Calculations on CdZnSeS (R3m) with r²SCAN yield a κph,a (300 K, r2SCAN BTE) of 5.41 W m⁻¹ K⁻¹, a r2SCAN lattice thermal conductivity κL in the b direction at 300 K from the phonon Boltzmann equation of 5.41 W m⁻¹ K⁻¹, a r2SCAN BTE lattice thermal conductivity along c at 300 K of 5.76 W m⁻¹ K⁻¹, a thermal-conductivity-weighted median phonon mean free path at 300 K from r2SCAN BTE calculations of 113.9 nm, an isotopically pure average lattice thermal conductivity at 300 K (r2SCAN, BTE) of 5.62 W m⁻¹ K⁻¹ and a 4-phonon to total scattering rate ratio for heat-carrying modes (phonon BTE, r2SCAN, 300 K) of 22.8 %.
With Meep, on r²SCAN, we obtain for L12 ScAl3 (Pm-3m) a dense L/S contrast of the mask of 91.6 % and a mask-induced best-focus difference between two pitches of 15.1 nm.
Calculations on trigonal SrGe₂ with r²SCAN yield a bulk modulus B0 of 52 GPa.
Calculations on barium scandium oxide (Ba₂Sc₂O₅) (Pbam) with DD-r²SCANH with spin-orbit coupling yield an excess of the smallest direct bandgap over the fundamental bandgap at the DD-r2SCANH level of 0.15 eV.
With r²SCAN+rVV10, we obtain for GeSiTe₃ (P2₁/c) a net magnetic moment μ of 0.00 Bohr magnetons per atom.
With r²SCAN+U with independent particles and r²SCAN+U's gap, at long wavelengths, we obtain for indium vanadium oxide (In₃VO₆) (Ia-3) (gap: own, wavelength: 589, thickness: 30) a static refractive index in the independent-particle approximation of 2.13 and a long-wavelength birefringence in the independent-particle approximation of 0.000.
Calculations on kambaldaite (NaNi₄(CO₃)₃(OH)₃·3H₂O) with r²SCAN+U, with HSE06's ε∞ yield a highest zone-centre phonon wavenumber with the longitudinal-optical (LO) correction of 3733 cm^-1.
With r²SCAN, we obtain for the (101) surface of Y2Mo3Ge4 (Pnma) a WF of 3.35 eV.
Calculations on Ag3TaTe4 (P-43m) with r²SCAN+rVV10 yield a bulk modulus B0 of 22 GPa.
With r²SCAN, we obtain for hafnium iridium antimonide (Hf₆IrSb₂) (P-62m) a bulk modulus B0 of 138 GPa.
With r²SCAN, we obtain for Mn13Ge2 (P-1) a formation energy per atom of -0.04 eV per atom.
Calculations on Sc₂NS (P6₃/mmc) with r²SCAN yield a crystal density of 3.93 g/cm3, a formation energy with respect to competing phases of 36 meV/atom, an energy of cohesion of 6.07 eV per atom and an electronic DOS g(EF) of 0.42 per eV per atom.
With first-order quasi-harmonic phonons in HSE06 (with r²SCAN's k-mesh correction), we obtain for chalcopyrite AgAlSe2 (I-42d) a HSE06 equilibrium volume at 300 K with phonon contributions of 25.01 Å3/atom, a degree of cancellation of the positive part of the thermal expansion by negative-γ phonon modes at 300 K with the HSE06 hybrid functional of 18 %, a linear thermal expansion coefficient along the a axis at 300 K (HSE06) of 14.5 ppm/K, a coefficient of linear thermal expansion αb along b at 300 K calculated with the HSE06 hybrid functional of 14.5 ppm/K, a coefficient of linear thermal expansion αc along c at 300 K calculated with the HSE06 hybrid functional of -6.1 ppm/K and a lowest principal CTE at 300 K (HSE06) of -6.1 ppm/K. Experiment gives it a volume of 23.83 Å³/atom (diffraction).
Calculations on Na₃MoO₃F₃ (R3) with Meep, on r²SCAN with the gap of HSE06 yield an efficiency of one zone of a flat lens at a wavelength of 532 nm of 13.4 %.
Calculations on silver magnesium indium telluride (AgMgInTe₃) (Cm) with r²SCAN+rVV10 yield a κph,a (300 K, r2SCAN BTE) of 1.65 W m⁻¹ K⁻¹, a r2SCAN lattice thermal conductivity κL in the b direction at 300 K from the phonon Boltzmann equation of 2.00 W m⁻¹ K⁻¹, a r2SCAN BTE lattice thermal conductivity along c at 300 K of 1.62 W m⁻¹ K⁻¹, a thermal-conductivity-weighted median phonon mean free path at 300 K from r2SCAN BTE calculations of 54.5 nm, an isotopically pure average lattice thermal conductivity at 300 K (r2SCAN, BTE) of 1.76 W m⁻¹ K⁻¹ and a 4-phonon to total scattering rate ratio for heat-carrying modes (phonon BTE, r2SCAN, 300 K) of 32.4 %.
Calculations on CaCu4As2 (R-3m) with r²SCAN+rVV10 yield a volume per atom of 15.6 Å3/atom.